Calculations on Al$_4$GeSb$_2$Se [I-42m] with HSE06 yield a calculated bandgap energy of 1.36 eV. Calculations on GeIn$_2$Te [I-42d] with the study of doping limits (r2SCAN+rVV10, against HSE06's band edges) yield a p-type Fermi-level pinning energy above the valence-band maximum of 0.15 eV and an E$_C$ − E$_F$ at the n-type doping limit of -0.40 eV. With r2SCAN+rVV10, we obtain for the (110) facet of indium(I) tetrafluoroborate [Pnma] (remark: perhaps lowered by a distortion) a surface energy σ of 0.19 J/m2. Calculations on chalcopyrite silver gallium selenide with a search for surface states (r2SCAN) (remark: may differ on a face or cut of like energy) yield a calculated extension of empty surface states into the gap from the conduction band edge of 0.00 eV, a calculated extent of occupied surface states into the band gap of 0.00 eV and a calculated portion of the bandgap spanned by surface states of 0.00 eV. Calculations on the (11-22) facet of hexagonal vanadium diboride with r²SCAN yield an electron work function of 4.69 eV. When VB2 (P6/mmm) is measured, the work function is 4.03 eV (298 K). Calculations on Sc$_5$Ir$_4$Si$_{10}$ (scandium iridium silicide) [P4/mbm] with r²SCAN yield a volume of 16.4 Å^3/atom. With r²SCAN, we obtain for the (331) surface of NiBeP [F-43m] (no spin) a surface energy σ of 1.49 J/m2. With r²SCAN, we obtain for Ba$_2$Ge$_2$MnO$_7$ [P-42$_1$m] a calculated bandgap energy of 1.96 eV. Calculations on As$_7$In$_8$NiS$_{32}$ [C2] with r2SCAN+rVV10 yield a calculated bandgap energy of 0.40 eV. With r²SCAN, we obtain for the (101) facet of Cu$_2$Au$_5$In intermetallic [I4/mmm] a surface energy σ of 0.87 J/m2. With DD-r2SCANH with spin-orbit coupling, we obtain for ordered CdSn$_{0.5}$Si$_{0.5}$N$_2$ [Pmn2$_1$] an E$_g$^dir − E$_g$ (DD-r2SCANH) of 0.00 eV. Calculations on CuHg2BS4 [I-4] with r2SCAN+rVV10 yield an area fraction of {001} facets in the Wulff shape of 0.0 %. With the study of a defect (r2SCAN, against HSE06's band edges), we obtain for a vanadium dopant on a W site in tungsten dinitride [P6$_4$22] a ΔE$_f$ of the defect at midgap under optimal growth conditions for its formation of 1.72 eV. Calculations on the (211) facet of Li$_4$Ag$_4$In intermetallic [I4/mmm] with r²SCAN yield an electron work function of 3.61 eV. Calculations on GeInSe$_3$ [P-31m] with r2SCAN+rVV10 yield a volume of 25.7 Å^3/atom. With r²SCAN, we obtain for Y$_2$Cu$_2$Pb intermetallic [Cmmm] a G of 32 GPa and an elastic modulus of 83 GPa. Calculations on Sr23CaNi24O72 [Cm] with r2SCAN+U yield a magnetic moment of 0.00 μB per atom. With the RPA on parting layers (on PBEsol's orbitals, with r2SCAN+rVV10's spacing and relaxation), we obtain for S$_2$SeTl$_6$ [P31m] a RPA exfoliation energy of 21.2 meV/Å^2. Calculations on Sc2Nb3Si3 [Amm2] with r²SCAN yield an elongation ratio of the Wulff shape of 1.03, a degree of flatness of the equilibrium particle shape of 1.086, a percentage of total facet area from the dominant form in the equilibrium morphology of 28 %, a weighted surface energy γ̄ (Wulff shape) of 2.08 J/m2, a formation energy at a particle size of 5 nm of -0.459 eV atom⁻¹ and a degree of sphericity of the equilibrium crystal habit of 0.95. With r2SCAN+rVV10, we obtain for neutral Vac$_\text{W}$ in SrWN$_3$ (strontium tungsten nitride) [P1] a total magnetic moment difference (cell with one vacancy minus perfect cell) of 0.00 Bohr magnetons. Calculations on CaMgS$_2$ (calcium magnesium sulfide) [P3m1] with r²SCAN yield a density of 2.27 g cm⁻³, an energy above the convex hull of competing phases of 138 meV atom⁻¹ and a cohesive energy of 4.36 eV atom⁻¹. With PBEsol ΔSCF, scaled to measurement, we obtain for Al$_2$N$_2$O$_3$SiSr [P2$_1$2$_1$2$_1$] an estimated lowest 4f→5d absorption energy of Ce³⁺ of 3.98 eV. With r²SCAN, we obtain for the (010) facet of In$_2$WO$_6$ (indium tungsten oxide) [P2$_1$2$_1$2$_1$] an ionisation energy of 6.65 eV. Calculations on Cd$_{15}$Hg$_8$PdS$_8$Se$_{16}$ [P1] with r2SCAN+rVV10 yield a maximum local magnetic moment of 0.82 Bohr magnetons, a spontaneous magnetization of 0.00 T and an energy by which FM order is favored over the best competing order of -6 meV per magnetic atom. Calculations on Ba$_6$ZrO$_8$ (barium zirconium oxide) [Fm-3m] with HSE06 yield a calculated bandgap energy of 4.00 eV. With r²SCAN, we obtain for Cu$_2$S$_3$SeSnZn [Cm] a density of 4.91 g cm⁻³, an energy above the convex hull of competing phases of 16 meV atom⁻¹ and a cohesive energy of 3.52 eV atom⁻¹. Calculations on neutral Vac$_\text{N}$ in Ca$_7$TiN$_6$ (calcium titanium nitride) [Ibam] with r²SCAN yield a total magnetic moment difference (cell with one vacancy minus perfect cell) of 0.00 Bohr magnetons. Calculations on titanium(IV) carbonate [P2$_1$/c] with HSEsol yield a magnetic moment of 0.00 μB per atom. With DD-RSH-CAM with spin-orbit coupling, we obtain for Mg3TeSe2 [Cc] a calculated bandgap difference (lowest direct − fundamental, DD-RSH-CAM) of 0.00 eV. With r²SCAN, we obtain for CrAu$_5$ intermetallic [Cmmm] a formation energy per atom of -0.06 eV atom⁻¹. With r²SCAN, we obtain for the (0001) facet of Ca$_2$Hg$_7$ intermetallic [P-3m1] (remark: on (0001), O next to Ca, H to Hg) a r2SCAN activation energy for dissociation of adsorbed H$_2$O of 1.10 eV, a r2SCAN E$_{act}$ for surface dissociation of H$_2$O (gas-phase initial state) of 0.85 eV, a r2SCAN dissociative adsorption energy of H$_2$O (adjacent fragments) of 0.09 eV and an E$_{TS}$(H$_2$O dissociation, r²SCAN) of 0.854 eV. With r²SCAN, we obtain for marcasite-type ruthenium ditelluride a volume of 23.1 Å^3/atom. As measured, it has a volume of 22.66 Å³/atom (diffraction).